formula; space group; case; functional; remark; magnetic moment per atom [μ_B/atom]; expt.
FeGe2SeTe2; Immm; -; HSE06 hybrid DFT; not the ground state; 0.67; -
Fe7Ni3; C2/m; -; GAM; -; 2.11; Fe0.7Ni0.3 (alloy): saturation moment per atom 2.272 μB (2 K, mean moment, mainly bcc with minor fcc before annealing)
MoSbF6; R-3; -; HSE06 hybrid DFT; -; 0.38; -
CoNiCl6; P-31m; -; rev-vdW-DF2+SOC; -; 0.13; -
CaMn2Sb2; P-3m1; biaxial ε_∥ = +1%, (0001) plane; DFT (PBEsol); not the ground state; 1.22; -
Ca3CePd4; P4/mmm; -; r2SCAN meta-GGA; -; 0.12; -
VHf2SeS5; Cm; under 3 GPa pressure; HSE06 hybrid DFT; -; 0.11; -
MnCuCo4Sn2; P4/mmm; biaxial ε_∥ = +0.75%, (001) plane; HISS; doubtful: it relaxed to a cell whose proportions differ from the given one's by over 8%; 1.41; -
CaFeIrGe2; I-4m2; biaxial ε_∥ = +1.5%, (100) plane; LAK; -; 0.61; -
Co4Al3Ge; Pmmm; uniaxial strain ε = -2% along [001]; DFT (PBEsol); -; 0.00; -
Fe2Te3O12; P21/c; -; HSE06 hybrid DFT; not the ground state; 0.59; -
ZrTa2Fe3; P4/mmm; -; DFT (PBEsol); -; 0.32; -
BaFeS2O8; P-3m1; uniaxially strained by +1.5% along [0001], zero transverse strain; DFT (PBEsol); -; 0.33; -
MnNi6Hg; P4/mmm; -; DFT-LDA; -; 0.54; -
NaAgBaCoV2O8; P3m1; -; rMS-RPBEl; -; 0.21; -
Ge4RuCo4Ni; P4/mmm; -; DFT (PBEsol); doubtful; 0.16; -
Mn4NiC2As; P-6m2; -; DFT (PBEsol); -; 1.04; -
LaMnIn5; P4/mmm; -; rMS-RPBEl; -; 0.44; -
OsPd8; I4/mmm; -; r2SCAN meta-GGA; doubtful: two programs disagree under PBEsol; 0.40; -
CoC4N2H4Cl2; Cmmm; -; SOGGA11; -; 0.08; -
Re3Fe2Ni2; Imm2; under 15 GPa pressure; HSE06 hybrid DFT; -; 0.79; -
Co2Ni3Pt3Al4; Pm; under 10 GPa pressure; v2-sregTM; -; 0.25; -
MnFe4Ni3; Pmm2; -; r2SCAN meta-GGA; -; 1.99; -
NbCoNiAl; F-43m; biaxial ε_∥ = -1.5%, (001) plane; DFT-LDA; -; 0.00; -
YNiGe; P63/mmc; keeping the LaNiGe lattice; MGGAC; -; 0.03; -
Mg2CuF8; C2/m; -; r2SCAN meta-GGA; -; 0.09; -
MnCo2Al; Fm-3m; (001) plane strained biaxially by +1.5%, remaining dimensions unchanged; r2SCAN meta-GGA; -; 1.21; unstrained MnCo2Al (Fm-3m): saturation moment per atom 0.99 μB (polycrystal, 5 K, SQUID magnetometry)
Pt4NiCu5; P4/mmm; -; DFT (PBEsol); -; 0.04; -
Hf2IrRhMn2Ga2; P-4m2; -; r2SCAN meta-GGA; -; 1.08; -
Cs2NaTiCl6; Fm-3m; under 1.5 GPa pressure; SOGGA11; -; 0.10; -
PtNO2F6; Cmmm; at 8 GPa; revTPSS; -; 0.10; -
FePtPdNi; Pmm2; biaxial ε_∥ = -2.4%, (100) plane; DFT (PBEsol); -; 1.16; -